Within GGA-PBEsol, GeSnO4 [P21/c] is found to have a volume of 11 Å3/atom.
NiBe3Mg3O8 [C2/m] was studied in HSE12, where its volume equals 8 Å3/atom.
CrTi3N4 [R-3m] was studied in GGA-PBEsol, where its volume equals 9 Å3/atom.
Within PET-OMat-S (machine-learned potential), TaCaGe [P4/nmm] is found to have a volume of 22 Å3/atom.
Within GGA-PBEsol, Ga4BiSb3S8 [R-3m] is found to have a volume of 21 Å3/atom.
B2 ScAg [Pm-3m] was studied in GGA-PBEsol, where its volume equals 19 Å3/atom. As measured, ScAg (Pm-3m) has a volume of 19.86 Å³/atom (diffraction).
W8Nb3Ta [Cm] was studied in GGA-PBEsol, where its volume equals 16 Å3/atom.
Within GGA-PBEsol, GaCo3Sc2 [P63/mmc] is found to have a volume of 14 Å3/atom.